Calculated properties

Compound & Space group & Case & experimental value & Theory & Remark & Volume [Å³/atom] \\
\hline
Co$_6$NiPd & Pm & - & - & EAM (force field) & - & 11.6 \\
MoFeIr$_2$ & P4/mmm & +2.4% [001] uniaxial strain & - & PBEsol & - & 13.5 \\
Ir$_4$Rh$_5$Ni & P4/mmm & -0.5% [001] uniaxial strain & - & r²SCAN & - & 13.6 \\
Al$_4$InP$_2$Sb$_3$ & Imm2 & +0.75% [001] uniaxial strain & - & PBEsol & - & 26.4 \\
WMo$_4$Ni & P3m1 & - & - & PBEsol & - & 14.9 \\
CdMnSi & P4/nmm & - & - & r²SCAN & - & 16.1 \\
Nb$_3$MoRu$_2$ & P4/mmm & -0.75% [001] uniaxial strain & - & r²SCAN & - & 16.1 \\
Rb2Ag2HfS4 & C222 & - & - & r²SCAN & - & 27.6 \\
Ag$_9$Li & Pmmm & - & - & HISS & - & 17.6 \\
Ba6Cu5O15 & R32 & - & - & SevenNet-0 (machine-learned potential) & - & 15.0 \\
MgZn$_3$Se$_3$Te & Amm2 & - & - & r²SCAN & - & 25.0 \\
SrNiGe2 & Cmcm & - & - & r²SCAN & - & 19.7 \\
MoNi$_7$ & Fm-3m & - & - & LDA & doubtful & 10.6 \\
TaNb$_5$C$_6$ & Amm2 & - & - & PBEsol & - & 11.3 \\
V$_2$NiB$_2$ & Pnnm & - & - & PBE & - & 9.5 \\
InAl$_5$PSb$_5$ & P3m1 & - & - & PBEsol & - & 28.6 \\
Cd$_6$S$_3$SeTe$_2$ & Cm & - & - & Stillinger-Weber (force field) & - & 28.1 \\
Nb$_5$MnPt$_4$ & P4/mmm & - & - & PET-OMat-S (machine-learned potential) & - & 16.2 \\
LiCd$_2$GaS$_4$ & I-4 & - & - & PBEsol & - & 22.1 \\
PbSiC$_2$ & Pmm2 & - & - & rev-vdW-DF2 & - & 15.7 \\
Li$_3$VO$_4$ & P2/c & - & Li3VO4 (Pmn21): volume = 10.65 Å³/atom (diffraction) & HSE06 & - & 8.4 \\
IrRh$_6$In & P4/mmm & - & - & PET-OMAD-S (machine-learned potential) & - & 14.2 \\
C$_6$H$_9$InF$_3$NO & P2$_1$/c & - & - & optPBE-vdW & - & 10.4 \\
In$_3$Ga$_3$Al$_4$P$_6$Sb$_4$ & Cm & - & - & PET-OMat-S (machine-learned potential) & - & 26.0 \\